Compound  Space group  System  experiment  Functional  Remark  Result
Cs2MnBr4  I4/mmm, No. 139  at the lattice parameters of Cs2MnCl4  -  HSE06 hybrid DFT  -  C11 60.38 GPa; C12 21.96 GPa; C13 21.88 GPa; C33 64.18 GPa; C44 -2.16 GPa; max. atomic spin moment m_s 4.616 μB
As2S2Se  R3m, No. 160  -1% (0001) biaxial strain  -  DD-RSH-CAM  -  theoretical E_g (direct) 1.146 eV
CoIn3  P4_2/mnm, No. 136  +0.8% (100) biaxial strain  unstrained CoIn3 (P42/mnm): volume = 20.70 Å³/atom (diffraction)  DFT (PBEsol)  -  volume 20.3 Å³ per atom
SnMoS2Se2  Pm, No. 6  P = 4 GPa  -  rVV10  -  density of states N(E) averaged over approximately E_F ± 0.2 eV 0.390 states/eV per atom
Mg8Ag6AlGa  I4/mmm  -  -  r2SCAN meta-GGA  -  density of states N(E) averaged over approximately E_F ± 0.4 eV 0.282 states/eV per atom
N  P-1  -  -  DFT-LDA  doubtful  hole eff. mass (directional harmonic avg.) 4.935 m₀
MnCu3  Pm-3m, No. 221  -  -  revTPSS  not the ground state  formation enthalpy 0.12 eV per atom
Ga3AlN2As2  Pm, No. 6  -  -  rSCAN  -  density of states N(E) averaged over approximately E_F ± 0.2 eV 0.021 states/eV per atom